PbWSe4 (P2/m), on the lattice of SnWSe4
functional: r2SCAN+rVV10
electronic DOS in a window of about ±0.2 eV centered on the Fermi energy: 0.299 states/eV per atom

Cd₂Te₃Zn (P3̄m1)
functional: SevenNet-0 (machine-learned potential)
cell volume per atom: 27.2 A^3/atom

ordered Sn₀.₁₂₅Si₀.₈₇₅ (P3m1)
functional: PET-OMat-S (machine-learned potential)
ΔH_f: 0.09 eV per atom

Hf₄Si₅W (R3̄m), at 9 GPa
functional: DFT (r2SCAN)
a-axis lattice constant: 3.656 angstrom
unit-cell parameter c: 44.72 angstrom
crystallographic density D_x: 9.991 g/cc
mean nearest-neighbor separation: 2.570 angstrom
min. Hf–1NN distance: 2.613 angstrom
distance from hafnium to the furthest atom in its first coordination sphere: 2.619 angstrom

ordered MnGa₀.₅Al₀.₅Ge (P4mm)
functional: DFT-LDA
magnetic moment per atom: 0.54 μ_B/atom

C₂SiTi (R3m), on the lattice of GeSiC2
functional: PET-OMAD-S (machine-learned potential)
remark: without LO-TO splitting
top zone-centre optical mode: 1053 cm⁻¹

Al4PbSi (R3m)
functional: vdW-DF-cx
computed band gap: 0.00 eV

trirutile MgO₆Ta₂
functional: SevenNet-0 (machine-learned potential)
cell volume per atom: 11.7 A^3/atom
experimental value: volume = 11.38 Å³/atom (diffraction)

La₄OS₅ (Cm), -2.4% biaxial strain in the (001) plane
functional: SevenNet-0+D3(BJ) (machine-learned potential)
cell volume per atom: 24.5 A^3/atom

InGaPSb (P3m1), -0.5% biaxial strain in the (0001) plane
functional: PET-OMat-S (machine-learned potential)
energy difference ΔE with respect to the unstrained lattice: 0.504 meV per atom
mean in-plane normal stress in the tension-positive convention: -0.575 GPa

Al3As2Sb (Cm)
functional: GW (G0W0 from PBE)
computed band gap: 1.67 eV

WZ AlAs, -1.5% biaxial strain in the (0001) plane
functional: GFN1-xTB (tight binding)
energy difference ΔE with respect to the unstrained lattice: 4.357 meV per atom
mean in-plane normal stress in the tension-positive convention: -2.203 GPa